Computed values

DFT (PBE) gives LaLuAl2O6 in R32, #155 an atomic volume of 10.8 Å^3/atom.
GFN1-xTB (tight binding) gives wurtzite indium phosphide in P63mc, #186 an atomic volume of 26.7 Å^3/atom. Experimentally, InP (F-43m) has a volume of 25.27 Å³/atom (diffraction).
SevenNet-0+D3(BJ) (machine-learned potential) predicts that Sn2GeSe6 in P-31m has an atomic volume of 25.3 Å^3/atom.
rigid-ion Morse (force field) predicts that low quartz (silica) has an atomic volume of 12.7 Å^3/atom. Measurements on it find a volume of 12.56 Å³/atom (diffraction).
MACE-MPA-0 (machine-learned potential) gives ordered W0.75Mo0.25O3 in P4, #75 an atomic volume of 14.4 Å^3/atom.
PET-OMat-S (machine-learned potential) predicts that In2Ga5P2Sb5 in Cm, #8 has an atomic volume of 28.8 Å^3/atom.
DFT (PBE) gives LaBiGa2O6 in P4/mmm (at 5 GPa) an atomic volume of 11.6 Å^3/atom.
SevenNet-l3i5 (machine-learned potential) gives PtNi3Si4 in Pm an atomic volume of 12.9 Å^3/atom.
PET-OMat-S (machine-learned potential) gives Cd4MnS5 in R3m, #160 an atomic volume of 25.3 Å^3/atom.
r2SCAN meta-GGA predicts that HfZr3O8 in C2/m has an atomic volume of 10.9 Å^3/atom.
DFT (PBEsol) gives Sc2AgCuCl8 in P-4 (+1.5% biaxial strain in the (110) plane) an atomic volume of 28.0 Å^3/atom.
MACE-MPA-0 (machine-learned potential) predicts that ordered MgSn0.5Si0.5N2 in Aem2, #39 has an atomic volume of 12.6 Å^3/atom.